Compound & Space group & Case & Functional & Remark & Result & experiment \\
\hline
ordered Cr$_2$Ga$_{0.5}$Al$_{0.5}$B$_2$ & Cmmm, no. 65 & - & DFT-PBEsol & - & formation enthalpy -0.44 eV/atom & - \\
PbHgSe$_2$ & - & free-standing 2D crystal, under an in-plane biaxial strain of +1.5% & DFT (LDA) & doubtful & electron affinity (EA) 5.67 eV & - \\
ordered AlP$_{0.5}$As$_{0.5}$ & F-43m, no. 216 & - & MACE-MPA-0 (machine-learned potential) & - & lowest ω$_{opt}$(Γ) (< 0 if imaginary) 84.66 1/cm & - \\
Pb$_2$TeSeO$_6$ & Pm, no. 6 & - & DFT-PBEsol & - & volume per atom 16.2 Å^3/atom & - \\
PdRu & P4/mmm, no. 123 & - & DFT-PBE & - & calculated E$_g$ 0.00 eV & - \\
ordered Ta$_{0.5}$Nb$_{0.5}$P & Imm2, no. 44 & +3% biaxial strain in (100), no Poisson relaxation & DFT-PBEsol & - & mean nearest-neighbour distance 2.565 angstrom; shortest P–X distance (X in the first shell) 2.560 angstrom; longest P–neighbour distance in the first coordination sphere 2.572 angstrom & - \\
Ba2ZrPbO6 & P4/mmm & +2.4% biaxial strain in the (001) plane & rSCAN & - & hole effective mass m$_h$* harmonically averaged over directions 1.540 m_e & - \\
Nb$_2$WVO$_8$ & Cmm2, no. 35 & - & DFT-r2SCAN & - & DOS within ~0.4 eV of E$_F$ 0.249 states/eV per atom; spin polarization ratio near the Fermi energy 27.51 %; highest spin moment of any atom 1.995 μ_B & - \\
ordered WS$_{1.5}$Se$_{0.5}$ & P3m1, no. 156 & - & DFT-PBE & doubtful: it includes the strain energy of another functional's geometry & formation enthalpy -0.75 eV/atom & - \\
ZnGeO3 & Pnma & - & rigid-ion Morse (force field) & - & ΔE (vs. R3c phase) 33.13 meV/atom & - \\
In$_3$Ga$_2$AlAs$_6$ & P3m1, no. 156 & - & DFT-PBEsol & - & lowest ω$_{opt}$(Γ) (< 0 if imaginary) 29.34 1/cm & - \\
SrSiP2 & P3m1 & - & rVV10 & without LO-TO splitting & highest Γ-point phonon frequency 538 1/cm & - \\
AsF5 & I4/m & at 2 GPa & PBE+D3(BJ) & - & volumetric change -10.71 % & - \\
Ba2TiSnO6 & P4/mmm & -2% biaxial strain in the (110) plane & DFT-r2SCAN & doubtful & hole effective mass m$_h$* harmonically averaged over directions 1.158 m_e & - \\
MgPbZnS$_3$ & Imm2, no. 44 & at 2 gigapascals & PBE0@PBE & - & calculated E$_g$ 1.85 eV & - \\
ordered W$_{0.75}$Mo$_{0.25}$Se$_{1.25}$Te$_{0.75}$ & P3m1, no. 156 & - & rev-vdW-DF2 & - & formation enthalpy -0.35 eV/atom & - \\
ordered Mg$_{0.5}$Zn$_{0.5}$O & P3m1, no. 156 & P3m1 atomic arrangement with 33% mixed pairs & rigid-ion Morse (force field) & - & E$_{rel}$ (reference: P3m1 ordering, 17% unlike pairs) -0.168 meV/atom & - \\
LiGaSiO$_4$ & C2/m, no. 12 & at 4 gigapascals & DFT-PBEsol & - & low-frequency dielectric constant 10.3 & - \\
KCrSi$_3$O$_8$ & P-1, no. 2 & - & PBE+U & - & net magnetic moment μ 0.23 Bohr magnetons per atom & - \\
Al$_3$NP$_2$ & P3m1, no. 156 & - & DFT-r2SCAN & - & calculated lowest direct bandgap 0.593 eV & - \\
tantalum diselenide & P6$_3$/mmc, no. 194 & at 2 gigapascals & DFT (LDA) & - & DOS within ~0.2 eV of E$_F$ 0.819 states/eV per atom & - \\
La$_2$SnN$_2$S$_2$ & P-6m2, no. 187 & at 1 gigapascals & DFT-r2SCAN & - & volume per atom 20.3 Å^3/atom & - \\
ordered Cs$_{0.5}$Li$_{0.5}$Ta$_{0.5}$Nb$_{0.5}$O$_3$ & R3m, no. 160 & - & DFT-PBE & - & electron band mass 1.21 m_e & - \\
niobium mononitride & Fm-3m, no. 225 & - & DFT-r2SCAN & - & K$_0$ 325 GPa & bulk modulus 348 GPa \\
MgYGaSnN$_4$ & Pm, no. 6 & constrained to the MgInGaSnN$_4$ lattice & PET-OMat-S (machine-learned potential) & - & G$_H$ 45.94 GPa; modulus of elasticity (Hill average) 124.3 GPa & - \\
ordered Hf$_{0.5}$Zr$_{1.5}$CGe & Cmm2, no. 35 & - & TPSS & doubtful: it includes the strain energy of another functional's geometry & formation enthalpy -0.15 eV/atom & - \\
MoRu11 & R32 & +0.5% uniaxial strain along [1-100] & vdW-DF & - & DOS within ~0.4 eV of E$_F$ 0.924 states/eV per atom & - \\
β-Zn2V2O7 & C2/m & - & SevenNet-l3i5 (machine-learned potential) & doubtful: it relaxed to a cell whose proportions differ from the given one's by over 8% & volume per atom 12.7 Å^3/atom & volume 12.71 Å³/atom (diffraction) \\
ScGa$_2$Al$_3$N$_6$ & C2/m, no. 12 & - & SevenNet-0 (machine-learned potential) & - & formation enthalpy -0.98 eV/atom & - \\
K$_2$MnCoF$_6$ & P4/mmm, no. 123 & under uniaxial strain of +1.6% in the [100] direction & DFT-PBEsol & not the ground state & c-axis length 8.243 angstrom; ρ$_{calc}$ 3.679 g cm⁻³; mean nearest-neighbour distance 2.193 angstrom; shortest Co–X distance (X in the first shell) 2.025 angstrom; longest Co–neighbour distance in the first coordination sphere 2.069 angstrom; mean ε$_{trans}$ -0.520 % & - \\
In3GaN4 & Cm & -1.2% biaxial strain in the (001) plane & DFT-PBE & - & volume per atom 14.7 Å^3/atom & - \\
LaSc$_2$AlN$_4$ & P2/m, no. 10 & - & PET-OMAD-S (machine-learned potential) & - & lowest ω$_{opt}$(Γ) (< 0 if imaginary) -143.6 1/cm & - \\